First-principles data

1. BeHgSe2 (space group I-42d, no. 122): r2SCAN volume 22.4 Å³/atom
2. Ir2RuTe6 (space group C2/m, no. 12): r2SCAN volume 24.0 Å³/atom
3. Pd6Ag5Ga (space group Immm): r2SCAN volume 15.8 Å³/atom
4. FeMo3B3 (space group Cmcm, no. 63): r2SCAN volume 10.3 Å³/atom
5. SnIn4Se8 (space group I-4, no. 82): r2SCAN+rVV10 volume 29.3 Å³/atom
6. behierite (tantalum borate): r2SCAN volume 8.8 Å³/atom; vs measured: volume 8.82 Å³/atom (diffraction)
7. TbIrGa3 (space group Pm-3m): r2SCAN volume 17.4 Å³/atom
8. CuBaTeF (space group P21/m, no. 11), spin-unpolarized: r2SCAN+rVV10 volume 22.6 Å³/atom